Formula, Symmetry, Case, experiment, Theory, Remark, Highest Γ-point phonon frequency [cm-1]
GeSi3C3Sn, Pm, -, -, DFT-PBEsol, without LO-TO splitting, 777
Hf2NbAlC4, Pmmm, -, -, DFT-PBEsol, without LO-TO splitting, 721
Ta2V3Ni, R-3m, -, -, DFT-PBEsol, without LO-TO splitting, 369
AcSBr, P4/nmm, uniaxial strain ∥ [001]: +1.2%, -, DFT-PBEsol, without LO-TO splitting, 253
SC16 gallium arsenide, -, +0.75% biaxial strain parallel to (111), unstrained GaAs (F-43m): highest zone-centre phonon 269 cm⁻¹ (far-infrared ellipsometry), GFN1-xTB (tight binding), without LO-TO splitting, 228
Gd2Co2Si5Ge, Amm2, -, -, DFT-PBEsol, without LO-TO splitting, 435
GeS2 (germanium disulfide), P3121, "biaxially strained by +1.5% in the (0001) plane, cell otherwise fixed", -, DFT-PBEsol, without LO-TO splitting, 391
Ti2Pd2InGa, P-6m2, -, -, PET-OMAD-S (machine-learned potential), without LO-TO splitting, 264
SrZnCdF6, P312, -, -, DFT-PBEsol, without LO-TO splitting, 421
MgAg2SnS4, P-42m, -, -, DFT-PBEsol, without LO-TO splitting, 338
KAuSe2, P4/mbm, "biaxially strained by -3% in the (100) plane, cell otherwise fixed", unstrained KAuSe2 (P4/mbm): highest zone-centre phonon 231 cm⁻¹ (far-infrared absorption), HISS, without LO-TO splitting, 253
In2Ti2O7, C2/m, -3% biaxial strain in the (001) plane, -, CAM-B3LYP+SOC, without LO-TO splitting, 941
L12 TiPd3, Pm-3m, -, -, optB86b-vdW, without LO-TO splitting, 216
IrZn2Ge, P63/mmc, -, -, DFT-PBEsol, without LO-TO splitting, 271
CsMgAgTe2, I-4m2, -, -, PET-OMat-S (machine-learned potential), without LO-TO splitting, 240
4H-germanium, -, uniaxial strain ∥ [11-20]: -1.6%, "unstrained Ge (diamond, Fd-3m): highest zone-centre phonon 300.6 cm⁻¹ (Raman)", DFT-r2SCAN, without LO-TO splitting, 302
Al7P4Sb3, R3m, -, -, PET-OMAD-S (machine-learned potential), without LO-TO splitting, 433
Ti6SeO5, P-62m, +2% biaxial strain parallel to (10-10), -, N12, without LO-TO splitting, 460
CoCrF6, R-3, with the lattice vectors of CoWF6, -, DFT-PBEsol, without LO-TO splitting, 506
ZnGaPO, Pca21, -, -, DFT-r2SCAN, without LO-TO splitting, 496
AgSn4, Ccce, -, -, DFT-PBEsol, without LO-TO splitting, 149
ZnMnF6, R-3, -, -, DFT-PBEsol, without LO-TO splitting, 622
FePtCu2, P4mm, -, -, DFT-HSE06, without LO-TO splitting, 242
Sn3Ge2Si, I-4m2, -, -, SevenNet-0 (machine-learned potential), without LO-TO splitting, 317